DFT results

SbRhF$_{6}$ (space group R$\bar{3}$) by TPSSh => computed smallest valence-to-conduction band gap at the same k-point 2.858 eV
C$_{8}$H$_{12}$O$_{4}$ (space group P$\bar{1}$) by BEEF-vdW => computed smallest valence-to-conduction band gap at the same k-point 3.373 eV
SnPbTe$_{2}$ (space group P4/mmm) by N12-SX => computed smallest valence-to-conduction band gap at the same k-point 0.387 eV
In$_{5}$PAs$_{3}$Sb (space group Imm2) by hybrid DFT (HSE06) => computed smallest valence-to-conduction band gap at the same k-point 0.328 eV, hole effective mass m$_{h}$* harmonically averaged over directions 0.065 m0
HgSr$_{2}$PAs (space group Cmc2$_{1}$) by DFT-PBEsol => computed smallest valence-to-conduction band gap at the same k-point 0.213 eV
Al$_{2}$CS (space group P$\bar{4}$m2) by hybrid DFT (HSE06) => computed smallest valence-to-conduction band gap at the same k-point 2.264 eV, hole effective mass m$_{h}$* harmonically averaged over directions 0.468 m0
anatase TiO$_{2}$ (space group I4$_{1}$/amd), +3.38% shear strain between [001] and [100] by DFT-PBEsol => computed smallest valence-to-conduction band gap at the same k-point 2.484 eV; vs experimental value: unstrained TiO2 (anatase, I41/amd): smallest direct gap 3.5 eV
C$_{2}$H$_{2}$BClF$_{3}$N (space group P$\bar{1}$) by DFT (LDA) => computed smallest valence-to-conduction band gap at the same k-point 4.402 eV
NbTlF$_{8}$ (space group Amm2), on the lattice of ScNbF8 by GW (G0W0@HSE06) => computed smallest valence-to-conduction band gap at the same k-point 6.395 eV
Sn$_{4}$S$_{3}$Se (space group Pmm2) by r²SCAN+rVV10 => computed smallest valence-to-conduction band gap at the same k-point 0.799 eV; vs experimental value: SnS0.75Se0.25 (alloy, orthorhombic, Pnma): smallest direct gap 1.2 eV (film, UV-Vis transmission)
Sn$_{4}$Ti$_{2}$SrBaO$_{12}$ (space group I4mm), +1% biaxial strain in the (001) plane by GW (G0W0@HSE06) => computed smallest valence-to-conduction band gap at the same k-point 3.542 eV
SnPt2S3Se3 (space group P3m1), -0.8% biaxial strain in the (0001) plane by GW (G0W0@PBEsol) => computed smallest valence-to-conduction band gap at the same k-point 1.626 eV
SnCuLa$_{3}$Se$_{7}$ (space group P6$_{3}$), +2% biaxial strain in the (0001) plane by PBEsol+D3(BJ) => computed smallest valence-to-conduction band gap at the same k-point 1.520 eV
NbSr$_{4}$Sb$_{3}$O$_{14}$ (space group Cm), +1% biaxial strain in the (001) plane by hybrid DFT (HSE06) => computed smallest valence-to-conduction band gap at the same k-point 2.176 eV
Zn$_{3}$BeSe$_{2}$Te$_{2}$ (space group Pmm2) by DFT-PBEsol => computed smallest valence-to-conduction band gap at the same k-point 1.327 eV
Ag$_{2}$Rb$_{5}$KBr$_{4}$ (space group C2/m) by hybrid DFT (HSE06) => computed smallest valence-to-conduction band gap at the same k-point 2.307 eV
W$_{2}$ZnY$_{2}$Pb$_{2}$O$_{12}$ (space group R$\bar{3}$), +0.5% biaxial strain in the (0001) plane by hybrid DFT (HSE06) => computed smallest valence-to-conduction band gap at the same k-point 3.754 eV
ZnMg$_{5}$S$_{2}$Te$_{4}$ (space group P3m1) by hybrid DFT (HSE06) => computed smallest valence-to-conduction band gap at the same k-point 2.486 eV
chalcopyrite MgGeAs$_{2}$, at 1 GPa by DFT (r2SCAN) => computed smallest valence-to-conduction band gap at the same k-point 1.291 eV
C$_{16}$H$_{4}$I$_{4}$N$_{4}$ (space group P$\bar{1}$) by r²SCAN+D3(BJ)-ATM => computed smallest valence-to-conduction band gap at the same k-point 1.539 eV
BiInSi$_{2}$O$_{7}$ (space group C2) by QSGW => computed smallest valence-to-conduction band gap at the same k-point 6.214 eV, 50th-percentile optical transition energy 12.28 eV
C$_{18}$H$_{14}$O$_{2}$Se$_{2}$ (space group P$\bar{1}$), +1.5% biaxial strain in the (001) plane by rVV10 => computed smallest valence-to-conduction band gap at the same k-point 0.959 eV
AgLiB$_{2}$S$_{4}$ (space group I$\bar{4}$), +3.38% shear strain between [110] and [001] by DFT (r2SCAN) => computed smallest valence-to-conduction band gap at the same k-point 2.809 eV
ZnSnPb$_{2}$Se$_{4}$ (space group Pm) by vdW-DF2 => computed smallest valence-to-conduction band gap at the same k-point 1.451 eV
GaInB$_{2}$As$_{4}$ (space group Cm), at 10 GPa by r²SCANh => computed smallest valence-to-conduction band gap at the same k-point 1.027 eV, 50th-percentile optical transition energy 5.261 eV
C$_{2}$H$_{8}$FN$_{4}$O$_{4}$P (space group Cc) by HSE06+D3 => computed smallest valence-to-conduction band gap at the same k-point 6.697 eV
Na$_{2}$Se$_{5}$ (space group C2/m) by HSE03 => computed smallest valence-to-conduction band gap at the same k-point 1.403 eV, 50th-percentile optical transition energy 3.201 eV
Zn$_{2}$BaP$_{2}$ (space group P$\bar{3}$m1) by hybrid DFT (HSE06) => computed smallest valence-to-conduction band gap at the same k-point 1.784 eV
C$_{6}$H$_{12}$S$_{2}$ (space group P$\bar{1}$) by M06-SX => computed smallest valence-to-conduction band gap at the same k-point 3.789 eV
NbTaBa$_{4}$O$_{9}$ (space group P3c1) by TASK => computed smallest valence-to-conduction band gap at the same k-point 4.745 eV
Rb$_{3}$ClBr$_{2}$ (space group P$\bar{3}$m1) by SCAN => computed smallest valence-to-conduction band gap at the same k-point 4.958 eV
Ba$_{2}$Ge$_{2}$AsP$_{3}$ (space group C2), +0.8% uniaxial strain along [001] by hybrid DFT (HSE06) => computed smallest valence-to-conduction band gap at the same k-point 1.401 eV, strain energy per atom 0.398 meV per atom, σ (uniaxial, tension positive) 0.635 GPa